RPBE gives honeycomb lithium iridate a magnetic moment of 0.00 μ_B/atom.
When Pt3V (I4/mmm) is measured, the saturation moment per atom is 0.025 μB (4.2 K, high-field magnetization to 150 kOe). revTPSS predicts that TiAl3-type Pt₃V (remark: in its own antiferromagnetic order) has a magnetic moment of 0.00 μ_B/atom.
optB86b-vdW predicts that monoclinic manganese phosphorus trisulfide [C2/m] (remark: in its own antiferromagnetic order) has a magnetic moment of 0.00 μ_B/atom.
optB88-vdW gives C40 vanadium disilicide [P6₄22] a magnetic moment of 0.00 μ_B/atom.
HSEsol gives hexagonal Rh₃Th₇ [P6₃mc] a magnetic moment of 0.00 μ_B/atom.
rev-vdW-DF2 gives NaCl-type cerium monosulfide (remark: in its own antiferromagnetic order) a magnetic moment of 0.00 μ_B/atom.
vdW-DF2 predicts that monoclinic MnCoNiLi₃O₆ [C2] has a magnetic moment of 0.08 μ_B/atom.
LAK predicts that covellite CuS [P63/mmc] has a magnetic moment of 0.00 μ_B/atom.